Calculated properties

compound & space group & experimental value & method & remark & result \\
\hline
Ba2 H3 Nd1 O6 Ti3 & P63/mmc & - & DFT-r2SCAN & 4f moments left out & largest local moment 0.50 μB; saturation magnetic polarisation Js 0.00 T; absolute DOS spin polarization at EF 0.00 %; ferromagnetic stabilization energy relative to the lowest competing magnetic order -13 meV per magnetic atom \\
Fe1 Na2 O6 Rh1 & P21/c & - & r2SCAN+U & - & largest local moment 3.36 μB; saturation magnetic polarisation Js 0.00 T; absolute DOS spin polarization at EF 0.00 %; ferromagnetic stabilization energy relative to the lowest competing magnetic order -60 meV per magnetic atom \\
HgNi2O3 & R-3m & - & r2SCAN+U & - & largest local moment 1.67 μB; saturation magnetic polarisation Js 0.00 T; ferromagnetic stabilization energy relative to the lowest competing magnetic order -52 meV per magnetic atom \\
Cr4CH3 & R-3m & - & DFT-r2SCAN & - & largest local moment 2.49 μB; saturation magnetic polarisation Js 0.00 T; absolute DOS spin polarization at EF 0.00 % \\
Ge1 Mn4 & I4/m & - & DFT-r2SCAN & - & largest local moment 3.56 μB; saturation magnetic polarisation Js 0.00 T; absolute DOS spin polarization at EF 0.00 %; ferromagnetic stabilization energy relative to the lowest competing magnetic order -187.8 meV per magnetic atom \\
As6 Ca2 Fe6 Y1 & I4/mmm & - & DFT-r2SCAN & - & largest local moment 2.79 μB; saturation magnetic polarisation Js 0.00 T; absolute DOS spin polarization at EF 0.00 %; ferromagnetic stabilization energy relative to the lowest competing magnetic order -79 meV per magnetic atom \\
Cu3 Fe2 O12 W2 & Pn-3 & - & r2SCAN+U & - & largest local moment 4.03 μB; saturation magnetic polarisation Js 0.40 T; ferromagnetic stabilization energy relative to the lowest competing magnetic order -46 meV per magnetic atom \\
Cr1 Nb1 Sn4 & F222 & - & DFT-r2SCAN & - & largest local moment 3.19 μB; saturation magnetic polarisation Js 0.00 T; absolute DOS spin polarization at EF 0.00 %; ferromagnetic stabilization energy relative to the lowest competing magnetic order -25 meV per magnetic atom \\
Al1 C2 Fe2 Ta1 & P63/mmc & - & DFT-r2SCAN & - & largest local moment 1.33 μB; saturation magnetic polarisation Js 0.00 T; absolute DOS spin polarization at EF 0.00 %; ferromagnetic stabilization energy relative to the lowest competing magnetic order -45 meV per magnetic atom \\
zircon-type neodymium chromate(V) & - & ordered moment 0.66 μB (for Cr, 2 K, powder neutron diffraction) & r2SCAN+U & 4f moments left out & largest local moment 0.75 μB; saturation magnetic polarisation Js 0.00 T; ferromagnetic stabilization energy relative to the lowest competing magnetic order -10 meV per magnetic atom \\
Al1 B1 Cu3 Mn1 & Aem2 & - & DFT-r2SCAN & - & largest local moment 3.72 μB; saturation magnetic polarisation Js 0.00 T; absolute DOS spin polarization at EF 0.00 % \\
delafossite cuprous chromite & - & ordered moment 2.8 μB (for Cr, give or take 0.2, the largest moment of an elliptical helix, at 5 K, by neutron diffraction, on a single crystal) & r2SCAN+U+rVV10 & - & largest local moment 2.42 μB; saturation magnetic polarisation Js 0.00 T; ferromagnetic stabilization energy relative to the lowest competing magnetic order -10 meV per magnetic atom \\
Co1 Re1 Ti2 & Fm-3m & - & DFT-r2SCAN & - & largest local moment 1.10 μB; saturation magnetic polarisation Js 0.00 T; absolute DOS spin polarization at EF 0.00 %; ferromagnetic stabilization energy relative to the lowest competing magnetic order -26 meV per magnetic atom \\
Mn1 N3 V2 & Amm2 & - & DFT-PBEsol & - & largest local moment 2.11 μB; saturation magnetic polarisation Js 0.00 T; absolute DOS spin polarization at EF 0.00 %; ferromagnetic stabilization energy relative to the lowest competing magnetic order -44 meV per magnetic atom \\
Gd3Ga5O12 & Ia-3d & - & DFT-r2SCAN & the magnetic order is undecided & largest local moment 6.88 μB; saturation magnetic polarisation Js 0.00 T; ferromagnetic stabilization energy relative to the lowest competing magnetic order -1 meV per magnetic atom \\
Cs1 Cu2 F6 & I41/amd & - & r2SCAN+rVV10 & - & largest local moment 0.98 μB; saturation magnetic polarisation Js 0.00 T; absolute DOS spin polarization at EF 0.00 %; ferromagnetic stabilization energy relative to the lowest competing magnetic order -41 meV per magnetic atom \\
Al1 F7 Mn1 & P21/c & - & r2SCAN+U & the magnetic order is undecided & largest local moment 2.35 μB; saturation magnetic polarisation Js 0.34 T; ferromagnetic stabilization energy relative to the lowest competing magnetic order 0.0 meV per magnetic atom \\
Cr1 Fe2 N1 Ti3 & Fd-3m & - & DFT-r2SCAN & - & largest local moment 2.08 μB; saturation magnetic polarisation Js 0.02 T; absolute DOS spin polarization at EF 11 %; ferromagnetic stabilization energy relative to the lowest competing magnetic order -8 meV per magnetic atom \\
Mn3S4 & P-1 & - & r2SCAN+rVV10 & - & largest local moment 4.16 μB; saturation magnetic polarisation Js 0.00 T; absolute DOS spin polarization at EF 0.00 %; ferromagnetic stabilization energy relative to the lowest competing magnetic order -97 meV per magnetic atom \\
Mn3 P4 Ru1 Ti1 & C2/m & - & r2SCAN+rVV10 & - & largest local moment 3.24 μB; saturation magnetic polarisation Js 0.00 T; absolute DOS spin polarization at EF 0.00 %; ferromagnetic stabilization energy relative to the lowest competing magnetic order -29.7 meV per magnetic atom \\
Cu3 Fe1 O3 & Amm2 & - & r2SCAN+U & - & largest local moment 3.82 μB; saturation magnetic polarisation Js 0.00 T; ferromagnetic stabilization energy relative to the lowest competing magnetic order -117 meV per magnetic atom \\
trirutile-type nickel tantalate & - & ordered moment 1.93 μB (tri-rutile, for Ni, 2 K, neutron powder diffraction) & r2SCAN+U & - & largest local moment 1.71 μB; saturation magnetic polarisation Js 0.00 T; ferromagnetic stabilization energy relative to the lowest competing magnetic order -3.8 meV per magnetic atom \\
KCu2Cl4F & P21/c & - & DFT-r2SCAN & - & largest local moment 0.63 μB; saturation magnetic polarisation Js 0.00 T; ferromagnetic stabilization energy relative to the lowest competing magnetic order -4 meV per magnetic atom \\
Fe2 S8 Si1 Zn3 & Pc & - & DFT-r2SCAN & - & largest local moment 3.41 μB; saturation magnetic polarisation Js 0.00 T; ferromagnetic stabilization energy relative to the lowest competing magnetic order -488 meV per magnetic atom \\